Calculated properties

Task: estimate the PET-OMat-S (machine-learned potential) result for LaCu4Sn2 (I4/mcm).
Answer: shear modulus (Hill average) 38.25 GPa, Young's modulus (Hill average) 99.96 GPa, elastic constant C11 150.0 GPa, elastic constant C12 35.62 GPa, elastic constant C13 56.30 GPa and elastic constant C33 190.0 GPa

Task: estimate the MACE-MPA-0 (machine-learned potential) result for Ta3Mn8Hg (P3m1).
Answer: shear modulus (Hill average) 67.55 GPa, Young's modulus (Hill average) 181.6 GPa, elastic constant C11 289.7 GPa, elastic constant C12 154.2 GPa, elastic constant C13 140.4 GPa and elastic constant C33 295.1 GPa

Task: estimate the MACE-MPA-0 (machine-learned potential) result for Nb2AuAl3 (R-3m).
Answer: shear modulus (Hill average) 85.45 GPa, Young's modulus (Hill average) 217.8 GPa, elastic constant C11 265.2 GPa, elastic constant C12 82.35 GPa, elastic constant C13 114.9 GPa and elastic constant C33 305.0 GPa

Q: What does MACE-MPA-0 (machine-learned potential) give for Cu2CdSiSe3Te (Cm)?
A: The shear modulus (Hill average) is 19.59 GPa, the Young's modulus (Hill average) is 52.28 GPa, the Poisson's ratio (Hill average) is 0.335, the longitudinal speed of sound in a polycrystal is 3.845 km/s, the transverse speed of sound in a polycrystal is 1.917 km/s and the elastic Debye temperature is 220.1 K.

Task: estimate the PBEsol result for NaCl-type gallium nitride.
Answer: shear modulus (Hill average) 155.4 GPa, Young's modulus (Hill average) 381.2 GPa, elastic constant C11 359.0 GPa, elastic constant C12 168.8 GPa and elastic constant C44 216.1 GPa
In experiments on GaN (P63mc), the shear modulus is 123 GPa (isotropic average of measured elastic constants) and the Young's modulus is 295 GPa (nanoindentation).

Q: What does MACE-MPA-0 (machine-learned potential) give for SrNiPdGeSi (Pma2)?
A: The shear modulus (Hill average) is 36.91 GPa, the Young's modulus (Hill average) is 97.08 GPa, the Poisson's ratio (Hill average) is 0.315, the longitudinal speed of sound in a polycrystal is 4.616 km/s, the transverse speed of sound in a polycrystal is 2.399 km/s and the elastic Debye temperature is 303.3 K.

Task: estimate the PBEsol result for CsLiGeF6 (P312).
Answer: shear modulus (Hill average) 12.44 GPa, Young's modulus (Hill average) 32.50 GPa, elastic constant C11 44.97 GPa, elastic constant C12 19.33 GPa and elastic constant C13 17.91 GPa

Task: estimate the PET-OMat-S (machine-learned potential) result for NaSbTe2 (Amm2) (P1 order with 50% unlike pairs).
Answer: shear modulus (Hill average) 16.08 GPa, Young's modulus (Hill average) 39.12 GPa, highest zone-centre vibration of the computed cell 161.4 cm⁻¹, energy relative to the C2/c order -0.926 meV/atom, Poisson's ratio (Hill average) 0.216 and longitudinal speed of sound in a polycrystal 2.936 km/s

Task: estimate the vdW-DF-cx result for CsMgIrCl6 (P312).
Answer: shear modulus (Hill average) 8.56 GPa, Young's modulus (Hill average) 22.81 GPa, elastic constant C11 38.71 GPa, elastic constant C12 16.20 GPa and elastic constant C13 15.96 GPa

Q: What does PET-OMat-S (machine-learned potential) give for TlSbTe2 (thallium antimony telluride) (R3m)?
A: The shear modulus (Hill average) is 10.39 GPa, the Young's modulus (Hill average) is 27.06 GPa, the elastic constant C11 is 33.50 GPa, the elastic constant C12 is 14.18 GPa, the elastic constant C13 is 16.40 GPa and the elastic constant C33 is 47.88 GPa.

Q: What does PET-OMat-S (machine-learned potential) give for Ni3Sb (I4/mmm)?
A: The shear modulus (Hill average) is 44.23 GPa, the Young's modulus (Hill average) is 121.8 GPa, the elastic constant C11 is 215.5 GPa, the elastic constant C12 is 125.3 GPa, the elastic constant C13 is 152.2 GPa and the elastic constant C33 is 192.4 GPa.

Task: estimate the MACE-MPA-0 (machine-learned potential) result for PdPtFeTe6 (P312).
Answer: shear modulus (Hill average) 17.41 GPa, Young's modulus (Hill average) 46.00 GPa, elastic constant C11 100.7 GPa, elastic constant C12 45.12 GPa, elastic constant C13 27.05 GPa and elastic constant C33 39.31 GPa

Q: What does SevenNet-0 (machine-learned potential) give for Co3Ag2Cu (C2/m) (remark: doubtful: it relaxed to a cell whose proportions differ from the given one's by over 8%)?
A: The shear modulus (Hill average) is 33.78 GPa, the Young's modulus (Hill average) is 93.53 GPa, the Poisson's ratio (Hill average) is 0.385, the longitudinal speed of sound in a polycrystal is 4.361 km/s, the transverse speed of sound in a polycrystal is 1.889 km/s and the elastic Debye temperature is 267.9 K.

Q: What does MACE-MPA-0 (machine-learned potential) give for Sr2AuSn (Amm2) (remark: doubtful: it relaxed to a cell whose proportions differ from the given one's by over 8%)?
A: The shear modulus (Hill average) is 14.14 GPa, the Young's modulus (Hill average) is 36.62 GPa, the Poisson's ratio (Hill average) is 0.295, the longitudinal speed of sound in a polycrystal is 2.815 km/s, the transverse speed of sound in a polycrystal is 1.517 km/s and the elastic Debye temperature is 156.9 K.

Q: What does PET-MAD-S 1.6 (machine-learned potential) give for La5PAs4 (Immm)?
A: The shear modulus (Hill average) is 45.01 GPa, the Young's modulus (Hill average) is 108.4 GPa, the Poisson's ratio (Hill average) is 0.204, the longitudinal speed of sound in a polycrystal is 4.523 km/s, the transverse speed of sound in a polycrystal is 2.757 km/s and the elastic Debye temperature is 295.9 K.

Task: estimate the r2SCAN result for K2Li2HfSe4 (C2/m).
Answer: shear modulus (Hill average) 22.02 GPa, Young's modulus (Hill average) 54.46 GPa, Poisson's ratio (Hill average) 0.237, longitudinal speed of sound in a polycrystal 3.780 km/s and transverse speed of sound in a polycrystal 2.220 km/s